First-principles data

Sr2CuTeO6 [I4/m] / HSE06 / IR intensity of the strongest mode (HSE06) 1939 km/mol per formula unit / HSE06 total integrated infrared absorption intensity per unit volume 53.05 km/mol per Å³ / HSE06-calculated ratio of the strongest infrared line's strength to the summed strength of all lines 29 % / maximum phonon frequency ω_max at Γ (HSE06, no NAC) 761 cm^-1 [measured: highest zone-centre phonon 750.6 cm⁻¹ (polycrystal, 295 K, Raman)]
(001) monoclinic Zr₃ON surface [C2/m] / r²SCAN / γ_surf 1.6 J m⁻²
orthorhombic V₅Cr [Cmmm] / r2SCAN+rVV10 / average interband ε2 from 800 to 2500 nm 31.4 / volume-normalized absorption cross-section of a small spherical particle in water, averaged over λ = 700–1350 nm 5.3 μm² per μm³ / volume-normalized absorption cross-section of a small spherical particle in water, averaged over λ = 400–700 nm 10.1 μm² per μm³
chalcopyrite AgInS₂ [I4̄2d] / AMSET without the carriers' screening of phonons (r2SCAN's bands fitted to HSE06's, with spin-orbit coupling) / relative contribution of polar optical phonons to hole scattering in the pure crystal at 600 K 89 % / AMSET peak σS² along the most favorable axis divided by σS² along the least favorable axis at equal p-type doping and 600 K 1.1 / doping-optimised p-type AMSET power factor along the most favourable axis at 600 K 11.4 μW/(cm K²) / AMSET electrical conductivity at 600 K for a hole concentration of 10¹⁹ cm⁻³ 12 S/cm / μp from AMSET at 600 K and 10¹⁹ holes/cm³ 7 cm²/(V s)
(100) L10 PdAu surface [P4/mmm] / r²SCAN / work function φ 5.0 eV
Gd2Ti2O5Te2 [I4/mmm] / r2SCAN+rVV10 / mean free path above which phonons carry half of the heat at 300 K (Boltzmann transport, r²SCAN) 30.7 nm / Γ_4ph/Γ_total of heat-carrying phonons at 300 K (r2SCAN, BTE) 6.0 %
monoclinic Bi₂NiTcO₆ [C2/c] / Boltzmann equation in r2SCAN+U / proportion of κ_lat due to intermode phonon tunnelling at 300 K (Boltzmann transport, r²SCAN+U) 20.71 % / mean fractional linewidth ⟨Γ/ω⟩ at T = 300 K from the r2SCAN+U phonon Boltzmann equation 3.98 %
CrB-type ScSi / r²SCAN / density 3.35 g/cm³ / energy relative to competing phases -78 meV/atom / cohesive energy per atom 5.22 eV/atom / density of states at the Fermi energy 0.49 per eV per atom [measured: density 3.36 g/cm³ (CrB type)]